Simulation summary

| Formula | Space group | Case | Theory | Remark | Result | lab value |
|---|---|---|---|---|---|---|
| AgCuHgGeS$_{4}$ | I$\bar{4}$ | -3% uniaxial strain parallel to [100] | HSE | - | unit-cell parameter c 11.14 Å; mass per unit volume 5.526 g/cm^3; average nearest-neighbor distance ⟨d$_{NN}$⟩ 2.325 Å; smallest first-neighbour distance of sulfur 2.232 Å; maximum first-shell S–neighbour separation r$_{max}$ 2.575 Å; average Poisson strain 1.227 % | - |
| plutonium oxide PuO | R$\bar{3}$m | +1.6% uniaxial strain parallel to [1$\bar{1}$00] | GGA-PBEsol | - | unit-cell parameter c 8.499 Å; mass per unit volume 15.24 g/cm^3; average nearest-neighbor distance ⟨d$_{NN}$⟩ 2.417 Å; smallest first-neighbour distance of oxygen 2.417 Å; maximum first-shell O–neighbour separation r$_{max}$ 2.427 Å; average Poisson strain -0.469 % | unstrained PuO (cubic, Fm-3m): density = 13.9 g/cm³ (theoretical (fully dense)) |
| Y4SeO2 | R-3m | +1% biaxial strain in the (11-20) plane | r²SCAN | - | unit-cell parameter c 36.23 Å; mass per unit volume 5.569 g/cm^3; average nearest-neighbor distance ⟨d$_{NN}$⟩ 2.496 Å; smallest first-neighbour distance of oxygen 2.373 Å; maximum first-shell O–neighbour separation r$_{max}$ 2.602 Å; out-of-plane strain ε$_{⊥}$ for the (11$\bar{2}$0) orientation -0.615 % | - |
| intermetallic Nb$_{3}$W$_{3}$Ga$_{2}$ | R32 | +0.5% (11$\bar{2}$0) biaxial strain | r²SCAN | - | unit-cell parameter c 8.765 Å; mass per unit volume 12.37 g/cm^3; average nearest-neighbor distance ⟨d$_{NN}$⟩ 2.604 Å; smallest first-neighbour distance of tungsten 2.528 Å; maximum first-shell W–neighbour separation r$_{max}$ 3.152 Å | - |
| copper zinc tin sulfide | I$\bar{4}$ | +2.4% (110) biaxial strain | HSE | - | unit-cell parameter c 11.13 Å; mass per unit volume 4.385 g/cm^3; average nearest-neighbor distance ⟨d$_{NN}$⟩ 2.364 Å; smallest first-neighbour distance of tin 2.425 Å; maximum first-shell Sn–neighbour separation r$_{max}$ 2.438 Å | unstrained Cu2ZnSnS4 (kesterite, I-4): a = 5.434, c = 10.868 Å (powder, X-ray diffraction); unstrained Cu2ZnSnS4 (tetragonal, I-4): density = 4.6 g/cm³ |
| titanium ruthenium silicide Ti$_{2}$RuSi$_{2}$ | P4/mbm | -1.6% uniaxial strain parallel to [100] | r²SCAN | - | unit-cell parameter c 3.857 Å; mass per unit volume 5.807 g/cm^3; average nearest-neighbor distance ⟨d$_{NN}$⟩ 2.446 Å; smallest first-neighbour distance of titanium 2.561 Å; maximum first-shell Ti–neighbour separation r$_{max}$ 3.228 Å; average Poisson strain 0.585 % | - |
| zinc metagermanate ilmenite | - | -0.75% (11$\bar{2}$0) biaxial strain | r²SCAN | - | unit-cell parameter c 13.76 Å; mass per unit volume 6.293 g/cm^3; average nearest-neighbor distance ⟨d$_{NN}$⟩ 1.893 Å; smallest first-neighbour distance of oxygen 1.866 Å; maximum first-shell O–neighbour separation r$_{max}$ 1.997 Å; out-of-plane strain ε$_{⊥}$ for the (11$\bar{2}$0) orientation 0.546 % | ZnGeO3 (ilmenite type, high-pressure phase, R-3): a = 4.957, c = 13.86 Å |
| intermetallic Mn$_{4}$NiAl$_{5}$ | P4/mmm | +2% (100) biaxial strain | r²SCAN | - | unit-cell parameter c 17.81 Å; mass per unit volume 5.081 g/cm^3; average nearest-neighbor distance ⟨d$_{NN}$⟩ 2.620 Å; smallest first-neighbour distance of aluminum 2.494 Å; maximum first-shell Al–neighbour separation r$_{max}$ 2.791 Å; out-of-plane strain ε$_{⊥}$ for the (100) orientation -0.724 % | - |
| arsenic(III) oxide | R3m | -3% uniaxial strain parallel to [1$\bar{1}$00] | HSE06+D3 | doubtful: two programs disagree under rVV10 | unit-cell parameter c 11.47 Å | - |
| C14H8N2 | P21 | at 3 GPa | r²SCAN+D3(BJ) | doubtful: this method may have relaxed the cell to another structure than the given one | unit-cell parameter c 10.78 Å; mass per unit volume 1.615 g/cm^3 | C14H8N2 (P21): a = 3.78, b = 11.368, c = 12.089 Å (single crystal, 173 K, single-crystal diffraction, on the paper's own axes) |
| In$_{5}$CN$_{4}$ | I4/m | +1.5% (110) biaxial strain | r²SCAN | - | unit-cell parameter c 4.756 Å; mass per unit volume 8.114 g/cm^3; average nearest-neighbor distance ⟨d$_{NN}$⟩ 2.312 Å; smallest first-neighbour distance of carbon 2.334 Å; maximum first-shell C–neighbour separation r$_{max}$ 2.378 Å; out-of-plane strain ε$_{⊥}$ for the (110) orientation -1.168 % | - |
| strontium hafnium lead oxide Sr$_{2}$HfPbO$_{6}$ | R3 | - | GGA-PBEsol | doubtful | unit-cell parameter c 14.20 Å | - |
| Na2MoF6 | P-31m | +0.75% biaxial strain in the (10-10) plane | r²SCAN | - | unit-cell parameter c 4.715 Å; mass per unit volume 3.538 g/cm^3; average nearest-neighbor distance ⟨d$_{NN}$⟩ 2.035 Å; smallest first-neighbour distance of sodium 2.262 Å; maximum first-shell Na–neighbour separation r$_{max}$ 2.274 Å; out-of-plane strain ε$_{⊥}$ for the (10$\bar{1}$0) orientation -1.065 % | - |
| barium palladium antimonide BaPd$_{2}$Sb$_{2}$ | I4/mmm | +2.4% uniaxial strain parallel to [100] | r²SCAN | - | unit-cell parameter c 11.02 Å; mass per unit volume 7.810 g/cm^3; average nearest-neighbor distance ⟨d$_{NN}$⟩ 2.870 Å; smallest first-neighbour distance of palladium 2.686 Å; maximum first-shell Pd–neighbour separation r$_{max}$ 2.718 Å; average Poisson strain -0.670 % | unstrained BaPd2Sb2 (ThCr2Si2 type, I4/mmm): a = 4.725, c = 10.772 Å |
| delafossite LaCuO$_{2}$ | R$\bar{3}$m | +3% (11$\bar{2}$0) biaxial strain | HSE | - | unit-cell parameter c 17.55 Å; mass per unit volume 5.196 g/cm^3; average nearest-neighbor distance ⟨d$_{NN}$⟩ 1.993 Å; smallest first-neighbour distance of copper 1.840 Å; maximum first-shell Cu–neighbour separation r$_{max}$ 1.840 Å; out-of-plane strain ε$_{⊥}$ for the (11$\bar{2}$0) orientation -2.355 % | unstrained LaCuO2 (delafossite, R-3m): a = 3.833, c = 17.092 Å |
| zinc(II) oxide | R3m | -1% (10$\bar{1}$0) biaxial strain | HSE | - | unit-cell parameter c 31.29 Å; mass per unit volume 5.670 g/cm^3; average nearest-neighbor distance ⟨d$_{NN}$⟩ 1.977 Å; smallest first-neighbour distance of zinc 1.977 Å; maximum first-shell Zn–neighbour separation r$_{max}$ 1.984 Å; out-of-plane strain ε$_{⊥}$ for the (10$\bar{1}$0) orientation 1.070 % | unstrained ZnO (wurtzite, P63mc): density = 5.67 g/cm³ (300 K) |